Simulation summary

crystal; symmetry; case; method; remark; result; experiment
C2TeY2; Pnma, No. 62; -; r2SCAN+rVV10; -; "modulus of rigidity (G) 45 GPa; E-modulus 115 GPa"; -
As20BiGa19; I-4, No. 82; -; r2SCANh; -; atomic volume 23.2 Å³ per atom; -
(100) Hf5O19W3 surface; C2, No. 5; -; r2SCAN; -; Ead of NH3 on a metal(loid) cation -1.74 eV; -
NbBr3; Pmmn; -; r2SCAN+rVV10; -; "largest local moment 0.59 μB; magnetization 0.00 T; energy advantage of parallel spin alignment over the best alternative arrangement -8 meV per magnetic atom"; -
NaPrTe2; I41/amd; -; r2SCAN+rVV10; 4f moments left out; net magnetization 0.00 μB/atom; -
hcp Re; P63/mmc; no spin; r2SCAN; -; "density 21.06 g/cc; atomization energy per atom 7.39 eV atom⁻¹; D(EF) 0.709 per eV per atom"; Re (P63/mmc): density 21.1 g/cm³ (at STP), cohesive energy 8.1 eV per atom
Co3Fe2Pd6Sn; P4/mmm, No. 123; -; r2SCAN; the magnetic order is undecided; net magnetization 1.01 μB/atom; -
calcite-type GaBO3; R-3c; -; HSE06; -; atomic volume 8.6 Å³ per atom; volume 8.53 Å³/atom (100 K, diffraction)
Bi12HfO36Sc10Sr; P1, No. 1; -; r2SCANh; -; net magnetization 0.00 μB/atom; -
Ag2Cl8MgSn2; Pnn2, No. 34; -; r2SCAN+rVV10; -; atomic volume 26.2 Å³ per atom; -
TlSrGe4N7; P31c; no spin; r2SCAN; -; enthalpy of formation -0.16 eV atom⁻¹; -
(100) Fe3Pt surface; Pm-3n, No. 223; -; r2SCAN+rVV10; -; γ_surf 2.54 J/m2; -
Ba2In2O6Sr; C2/m, No. 12; -; HSE06; -; atomic volume 16.9 Å³ per atom; -
S3ScY; Pnma, No. 62; -; r2SCAN; -; atomic volume 21.3 Å³ per atom; -
(321) Ge3HfZr4 surface; I4/mcm, No. 140; -; r2SCAN; -; γ_surf 1.90 J/m2; -
(110) GeHf2Pt2Sn surface; I-42d, No. 122; -; r2SCAN+rVV10; -; γ_surf 2.27 J/m2; -
(105) IrPd2Ti2 surface; I4/mmm, No. 139; -; r2SCAN; -; γ_surf 1.87 J/m2; -
Ga3N4Nb8; P-6m2, No. 187; -; r2SCAN; -; enthalpy of formation -0.80 eV atom⁻¹; -
CoTh; P6_3/mmc, No. 194; -; r2SCAN+rVV10; -; atomic volume 20.9 Å³ per atom; CoTh (Cmcm): volume 21.16 Å³/atom (diffraction)
AsIr16O48Y7; Cm, No. 8; -; r2SCAN; -; "modulus of rigidity (G) 59 GPa; E-modulus 157 GPa"; -
Al6ILiSb6; Pmn2_1, No. 31; -; r2SCAN+rVV10; -; net magnetization 0.00 μB/atom; -
O2PTh2; P-3m1, No. 164; -; r2SCAN; -; "modulus of rigidity (G) 75 GPa; E-modulus 191 GPa"; -
LaGa6; Cmcm; (010) surface; r2SCAN; -; γ_surf 0.68 J/m2; -
bismuth ruthenate; Fd-3m, No. 227; -; r2SCAN; -; net magnetization 0.00 μB/atom; -